Within r²SCAN+D3(BJ), a neutral Cl vacancy in SbTeCl [#156] (27-atom cell, from the pure elements) is found to have a formation energy of 2.22 eV. A (001)-oriented slab of Al$_{4}$MoTi (about 12 Å thick ({001} on the underlying tetragonal axes), with Nb for the outermost Ti) was studied in rev-vdW-DF2, where its work function equals 4.30 eV. HgCd$_{2}$PbSe$_{4}$ [#121] was studied in GGA-PBEsol, where its elastic constant C33 equals 53.85 GPa, its elastic constant C44 equals 4.35 GPa, its highest zone-centre vibration of the computed cell equals 174.6 cm⁻¹, its energy of mixing from PbCd3Se4 and PbHg3Se4 in the I-42m structure equals 1.181 meV/atom, its Poisson's ratio (Hill average) equals 0.441 and its longitudinal speed of sound in a polycrystal equals 2.910 km/s. Within vdW-DF2, a neutral La vacancy in FeLa$_{2}$BaS$_{5}$ [#140] (36-atom cell, from the pure elements) (remark: doubtful: it includes the strain energy of another functional's geometry) is found to have a formation energy of 5.18 eV. Ga at the Pt position (next to 6 Se) in ordered SnPtS$_{1.5}$Se$_{2.5}$ [#156] (1 in 6) was studied in LDA, where its density of states within about 0.4 eV of the Fermi level equals 0.240 states/eV per atom. SnAg$_{2}$BaTeS$_{2}$Se [#1] was studied in MACE-MPA-0 (machine-learned potential), where its bulk modulus equals 25 GPa. Within r²SCAN, Ni at the Zn position in ZnAg$_{5}$Sb [#123] (1 in 4) is found to have a density of states within about 0.4 eV of the Fermi level of 0.399 states/eV per atom. Zn substituting for Sn in Pd6AlSn2 [P-62m] (25% Zn) was studied in optB88-vdW, where its density of states within about 0.4 eV of the Fermi level equals 0.382 states/eV per atom. Within TM, Te at the Sb position (site 5 of 5) in In$_{7}$P$_{2}$Sb$_{5}$ [#1] (1 in 10) (remark: doubtful: it includes the strain energy of another functional's geometry) is found to have a substitution energy of 0.03 eV. Within HSE06, the (11-20) surface of Ga4AlP3As2 [R3m] (3.9 Å film) is found to have an electron affinity of 3.46 eV. CeCoSi [P4/nmm] was studied in r²SCAN+rVV10, where its density of states within about 0.4 eV of the Fermi level equals 1.714 states/eV per atom, its spin polarisation near the Fermi level equals 3.51 % and its largest spin moment on one atom equals 0.797 μB. Lu2Si2O7 [C2/m] was studied in DD-r²SCANH, where its theoretical widest gap near the Fermi level equals 8.243 eV and its theoretical gap between filled and empty levels equals 8.243 eV. In experiments on it, the optical gap is 7.15 eV (10 K, exciton peak in synchrotron VUV luminescence excitation).